DFT results

Task: estimate the rigid-ion Morse (force field) result for ZnAl2O4 spinel (Fd-3m) (-1.5% uniaxial strain along [110]).
Answer: cell volume per atom 9.3 Å³/atom
In experiments on unstrained ZnAl2O4 (Fd-3m), the volume is 9.44 Å³/atom (diffraction).

Q: What does HISS give for Rh2ZnAl (Fm-3m)?
A: The cell volume per atom is 13.0 Å³/atom.

Task: estimate the WC result for Zn₃Se₂Te (Imm2, #44).
Answer: cell volume per atom 24.1 Å³/atom

Q: What does r2SCAN give for Y₂InC (R-3m, #166)?
A: The cell volume per atom is 22.9 Å³/atom.

Task: estimate the PBEsol result for ordered Ge₀.₂₅Si₀.₇₅O₂ (C2/m, #12).
Answer: cell volume per atom 8.2 Å³/atom

Q: What does BLYP give for Au5Ge (C2/m) (remark: doubtful: it relaxed to a cell whose proportions differ from the given one's by over 8%)?
A: The cell volume per atom is 19.3 Å³/atom.

Task: estimate the WC result for Sn2Ge4SiC (Fmm2).
Answer: cell volume per atom 21.8 Å³/atom

Task: estimate the HSE06 result for CaRh₂Zn₂B (P4/mmm, #123).
Answer: cell volume per atom 15.9 Å³/atom

Q: What does PET-OMAD-S+D3(BJ) (machine-learned potential) give for InGa3Al2As6 (Pmm2)?
A: The cell volume per atom is 22.9 Å³/atom.

Task: estimate the PET-MAD-S 1.6 (machine-learned potential) result for Cd3Mg3Se5Te (P3m1).
Answer: cell volume per atom 28.7 Å³/atom

Task: estimate the r2SCAN result for Cs₂TlPO₄ (Imm2, #44).
Answer: cell volume per atom 21.4 Å³/atom

Q: What does r2SCAN give for In₂Al₂As₃Bi (R3m, #160)?
A: The cell volume per atom is 27.7 Å³/atom.

Task: estimate the r2SCAN+D3(BJ) result for ordered In₀.₇₅Ga₀.₂₅Se (R3m, #160) ((0001) biaxial strain, ε = -1.5%).
Answer: cell volume per atom 27.7 Å³/atom

Q: What does rSCAN give for YSc₂AlN₄ (Cmmm, #65) ((010) biaxial strain, ε = +1.2%)?
A: The cell volume per atom is 11.6 Å³/atom.

Task: estimate the LAK result for CaMgZnAl (F-43m, #216) (under 1.5 GPa pressure).
Answer: cell volume per atom 20.8 Å³/atom

Task: estimate the vdW-DF3-opt2 result for Y₂ZrNiCu₂Al₃ (Amm2, #38).
Answer: cell volume per atom 17.7 Å³/atom

Task: estimate the r2SCAN result for AcLuSe₃ (Cmcm, #63).
Answer: cell volume per atom 28.0 Å³/atom

Task: estimate the HSE06 result for A15 Mo3Si (Pm-3n).
Answer: cell volume per atom 14.3 Å³/atom
Experiment gives it a volume of 14.58 Å³/atom (diffraction).

Task: estimate the HSE06 result for RbHS (I4/m).
Answer: cell volume per atom 23.6 Å³/atom

Task: estimate the SCAN+rVV10 result for Sn₂Ge₃Se₆ (C2, #5).
Answer: cell volume per atom 24.4 Å³/atom

Task: estimate the revTPSS result for ZrSiC₂ (P3m1, #156) (under 5 GPa pressure).
Answer: cell volume per atom 12.9 Å³/atom

Task: estimate the PBEsol result for K₂SnHfSe₄ (P2/m, #10).
Answer: cell volume per atom 27.3 Å³/atom

Q: What does r2SCAN+D3(BJ)-ATM give for Ba3P2S8 (R-3m)?
A: The cell volume per atom is 25.1 Å³/atom.

Task: estimate the HSE06 result for CoPt₂Al₄ (R-3m, #166) ((0001) biaxial strain, ε = +1.2%).
Answer: cell volume per atom 14.7 Å³/atom

Q: What does PET-MAD-S 1.6 (machine-learned potential) give for Mg₆SO₃Se₂ (P1, #1)?
A: The cell volume per atom is 17.3 Å³/atom.

Q: What does MACE-MPA-0 (machine-learned potential) give for Au₂ZnSiS₄ (I-4, #82)?
A: The cell volume per atom is 21.0 Å³/atom.

Task: estimate the vdW-DF result for Sr₂BaAl (P4mm, #99).
Answer: cell volume per atom 44.0 Å³/atom

Task: estimate the PET-OMat-S (machine-learned potential) result for Mg3HgTe4 (P-43m) (-1.5% uniaxial strain along [001]).
Answer: cell volume per atom 35.0 Å³/atom

Task: estimate the PBEsol+D3 result for ordered MgSe₀.₂Te₀.₈ (I-4m2, #119).
Answer: cell volume per atom 31.6 Å³/atom

Task: estimate the r2SCAN-L result for rock salt ZrC.
Answer: cell volume per atom 13.1 Å³/atom
In the lab, it shows a volume of 12.98 Å³/atom (298 K, diffraction).

Q: What does r2SCAN give for CsCu₄P₃ (R-3m, #166)?
A: The cell volume per atom is 18.5 Å³/atom.

Q: What does SCAN+rVV10 give for SrRh₃Ga₂ (P6/mmm, #191)?
A: The cell volume per atom is 17.3 Å³/atom.